ordered Ga₀.₅Al₀.₅As in C2/m, monoclinic was studied in SG4, where its average volume per atom equals 23.2 A^3/atom.

MgBeSi₂As₄ in I-4, tetragonal (under biaxial strain of -3% in the (001) plane) was studied in DFT (r2SCAN), where its average volume per atom equals 20.5 A^3/atom.

Hf₄Ru₅In in P4/mmm, tetragonal was studied in DFT (PBEsol), where its average volume per atom equals 16.5 A^3/atom.

Measurements on C4H4GaI3N2 (P-1) at ambient pressure find a volume of 19.56 Å³/atom (123 K, diffraction). C₄H₄GaI₃N₂ in P-1, triclinic (at 2 gigapascals) was studied in rVV10, where its average volume per atom equals 17.0 A^3/atom.

Within PET-OMat-S (machine-learned potential), PtCu₃ in Pm-3m, cubic is found to have an average volume per atom of 12.8 A^3/atom.

Ni₃SbI₃ in Pm, monoclinic was studied in DFT (PBEsol), where its average volume per atom equals 23.9 A^3/atom.

Within SevenNet-0 (machine-learned potential), Hf₂ZrGeO₈ in I-42m, tetragonal is found to have an average volume per atom of 11.1 A^3/atom.

Al7P6Sb in R3m was studied in PET-OMat-S (machine-learned potential), where its average volume per atom equals 22.0 A^3/atom.